V2Ta3AgO13 (space group P1) | r²SCAN+rVV10 | mean atomic volume: 14.5 A^3/atom
anti-K2NiF4-type Sr4P2O | r²SCAN+rVV10 | mean atomic volume: 26.1 A^3/atom
Al2TiV3O8 (space group R-3m) | r2SCAN | mean atomic volume: 10.1 A^3/atom
Ag32BiO16N15S8 (space group P1) | r²SCANh | mean atomic volume: 15.5 A^3/atom
Cs3SbO3 (space group P213) | r²SCAN+rVV10 | mean atomic volume: 26.7 A^3/atom [measured: volume = 27.24 Å³/atom (293 K, diffraction)]
In3Bi2O4F7 (space group Aem2) | r²SCAN+rVV10 | mean atomic volume: 12.7 A^3/atom
MgGa2Se4 (magnesium gallium selenide) (space group P2/m) | r²SCAN+rVV10 | mean atomic volume: 24.5 A^3/atom
Hf4AsTe7 (space group P3m1) | r2SCAN | mean atomic volume: 31.0 A^3/atom